Calculated properties

orthorhombic Rh3Sn (space group No. 59)
functional: the RPA on the bulk modulus (on r2SCAN's orbitals)
B_0 (RPA): 220 GPa

tetragonal PbF4 (lead tetrafluoride) (space group No. 139)
functional: r²SCAN
volume per atom: 14.7 Å³/atom
measured: volume 14.48 Å³/atom (diffraction)

tetragonal ZnSiP2 (zinc silicon phosphide) (space group No. 115)
functional: HSE
calculated smallest direct gap: 1.46 eV
measured: ZnSiP2 (I-42d): smallest direct gap 3.03 eV (80 K, thermoreflection)

monoclinic Ta2WO7 (space group No. 14)
functional: r2SCAN+rVV10
ρ_calc: 9.46 g/cm3
ΔE vs. competing phases: 19 meV atom⁻¹
cohesive energy: 7.32 eV per atom

orthorhombic Cu2S (copper(I) sulfide) (space group No. 36)
functional: HSE
calculated smallest direct gap: 2.15 eV
measured: Cu2S (γ (chalcocite), P21/c): smallest direct gap 1.83 eV (film, 300 K, transmission and reflection)

tetragonal MnRhGa2 (space group No. 123)
functional: r²SCAN
maximum local magnetic moment: 3.21 Bohr magnetons
saturation magnetization: 0.59 T
Fermi-level spin polarization magnitude: 29 %
E(lowest non-FM order) − E(FM): 13 meV per magnetic atom

tetragonal SrOs2As2 (space group No. 139)
functional: r²SCAN
ΔE_f: -0.41 eV per atom

orthorhombic BaSrCu2S3 (space group No. 59)
functional: the learned potential PET-MAD, at its own relaxed structure and not DFT's
volume after relaxation with a machine learning potential: 22.15 Å³/atom
ML-potential energy of formation for structures optimised with the same potential: -1.453 eV per atom
ML-potential decomposition energy (negative if stable, all structures relaxed with the same potential): 69 meV atom⁻¹

tetragonal Ba2HfOS3 (space group No. 139)
functional: r²SCAN
ρ_calc: 5.40 g/cm3
ΔE vs. competing phases: 28 meV atom⁻¹
cohesive energy: 5.78 eV per atom

tetragonal KCo2N2 (space group No. 140)
functional: GGA-PBEsol
volume per atom: 16.7 Å³/atom

rhombohedral Tl2Sb2Te (space group No. 166)
functional: r2SCAN+rVV10
ρ_calc: 7.90 g/cm3
cohesive energy: 2.72 eV per atom
density of states at the Fermi level: 0.098 per eV per atom

Pm3Yb3TlPbN2 (space group R-3m)
functional: r2SCAN+rVV10
volume per atom: 23.1 Å³/atom

rhombohedral Mg3ScN3 (space group No. 166)
functional: r²SCAN
ρ_calc: 2.99 g/cm3
ΔE vs. competing phases: 111 meV atom⁻¹
cohesive energy: 4.53 eV per atom

trigonal V5CrGa3N3 (space group No. 156)
functional: r2SCAN+DMFT at 600 K
share of the density of states projected onto magnetic ions at the poorer gap edge in dynamical mean-field theory (0 if there is no gap or a wide band sets it): 0.00 %

rhombohedral Y3AlSb4 (space group No. 160)
functional: r2SCAN+rVV10
volume per atom: 29.7 Å³/atom

monoclinic V2Mn3 (space group No. 12)
functional: r²SCAN
ΔE_f: -0.14 eV per atom